Computed values

PBE run on SnSSe, sheet finished: hole effective mass (harmonic mean over directions) = 0.363 m_e
PBE run on CHf₄P₃ (Pmmm) finished: formation energy from the elements = -1.10 eV per atom
PET-OMat-S (machine-learned potential) run on ordered Zr₀.₂₅Ti₀.₇₅O₂ (Immm), +2% biaxial strain in the (001) plane, other dimensions held finished: energy relative to the unstrained structure = 15.74 meV atom⁻¹, average in-plane stress (tensile positive) = 10.65 GPa
PBEsol run on CN₂Nb₂Ta (P6̄m2) finished: bulk elastic modulus = 326 GPa
r2SCAN run on ordered Si₀.₅Ge₀.₂₅Sn₀.₂₅ (R3m), -3.6% biaxial strain in the (0001) plane finished: mean density of states in a window of roughly ±0.2 eV centred on EF = 0.128 states/eV per atom
PBE run on MgMnOS (Cm), +2.4% uniaxial strain along [100] finished: mean atomic volume = 14.2 Å³ per atom
PET-OMAD-S (machine-learned potential) run on AlCdInO₄ (R3m), -2% uniaxial strain along [0001] finished: mean atomic volume = 12.2 Å³ per atom
HSE06@PBE run on tetragonal GeO₂, at 12 GPa finished: theoretical electronic band gap = 4.08 eV [observed: GeO2 (rutile, P42/mnm) at ambient pressure: band gap = 4.68 eV (10 K, optical absorption)]
PBEsol run on Ca2Ge (Pnma), -1.5% biaxial strain in the (001) plane finished: theoretical Eg (direct) = 0.196 eV
PBEsol run on zinc-blende SZn (F4̄3m) finished: static dielectric constant κ = 9.0 [observed: static permittivity = 8.9 (300 K, oscillator fit to infrared reflectivity)]
HSE06@PBE run on Al₂O₆SrZr (R32), at 4 GPa finished: theoretical Eg (direct) = 5.608 eV
PBE run on BaGa₂H₂ (P3̄m1) finished: mean atomic volume = 18.0 Å³ per atom [observed: volume = 17.40 Å³/atom (diffraction)]
PET-OMAD-S (machine-learned potential) run on zinc-blende BeS (F4̄3m) finished: bulk elastic modulus = 93 GPa [observed: bulk modulus = 105 GPa]
LDA run on Ba₂OTe (R3̄m) finished: hole effective mass (harmonic mean over directions) = 0.466 m_e
PBE run on AgCa (Cmcm) finished: mean atomic volume = 27.4 Å³ per atom [observed: volume = 27.05 Å³/atom (diffraction)]
rev-vdW-DF2 run on Mo₂ReTe₈Ti (P6̄m2), at 2 GPa finished: mean density of states in a window of roughly ±0.4 eV centred on EF = 0.446 states/eV per atom
PBE run on Pb₂S₃Sn (I4/mmm), -0.75% uniaxial strain along [001] finished: mean atomic volume = 26.3 Å³ per atom
r2SCAN run on Al₄CuIr₂Ni (Cmmm) finished: mean density of states in a window of roughly ±0.2 eV centred on EF = 0.277 states/eV per atom
rev-vdW-DF2 run on SSeZr (P3̄m1) finished: mean atomic volume = 23.7 Å³ per atom
PET-OMat-S (machine-learned potential) run on Br₃Y (Pm3̄m) finished: bulk elastic modulus = 29 GPa
r2SCAN run on CuGaRe₂ (P4/mmm), on the lattice of Re2AgGa finished: mean density of states in a window of roughly ±0.2 eV centred on EF = 0.626 states/eV per atom, Fermi-surface average of vF = 4.085 10⁵ m/s
r2SCAN run on ordered Sn₀.₁₂₅Si₀.₃₇₅Ge₀.₅ (Pmm2), -4.5% biaxial strain in the (001) plane, other dimensions held finished: average in-plane stress (tensile positive) = -9.933 GPa
PBEsol run on YSc6InN8 (C2/m), -1.5% biaxial strain in the (001) plane finished: mean atomic volume = 11.5 Å³ per atom
PBEsol run on RbMnSb (P4/nmm), +3% biaxial strain in the (001) plane, other dimensions held (remark: doubtful) finished: hole effective mass (harmonic mean over directions) = 0.854 m_e, energy relative to the unstrained structure = 8.893 meV atom⁻¹
MACE-MPA-0 (machine-learned potential) run on CK₆Te (P6̄m2) finished: lowest optical-branch frequency at the BZ center (negative for an imaginary mode) = -50.31 cm-1
GLLB-SC run on Ge₂HfN₄O₂Si (P1), +2% uniaxial strain along [010] finished: theoretical Eg (direct) = 4.658 eV
r2SCAN run on Cr₂MgO₇Sr₂ (P4̄2₁m) finished: largest local spin magnetic moment μ_spin = 1.860 Bohr magnetons
PBEsol run on AsGa₂InSb₂ (I4̄m2), -0.5% uniaxial strain along [100] finished: mean atomic volume = 28.3 Å³ per atom
SevenNet-l3i5 (machine-learned potential) run on CoCu₃Pt₃ (Imm2) finished: formation energy from the elements = -0.02 eV per atom
CHGNet 0.3.0 (machine-learned potential) run on BiMn₂O₆Sc (R3) finished: GH = 36.56 GPa, E_Hill = 99.09 GPa, C11 = 190.5 GPa, C12 = 117.8 GPa, C13 = 80.04 GPa, C33 = 129.0 GPa
r2SCAN run on O₄TaV (Cmc2₁) (remark: doubtful: it includes the strain energy of another functional's geometry) finished: formation energy from the elements = -2.78 eV per atom
PBE run on In₃Pd (P6₃/mmc) (remark: doubtful: it includes the strain energy of another functional's geometry) finished: formation energy from the elements = -0.08 eV per atom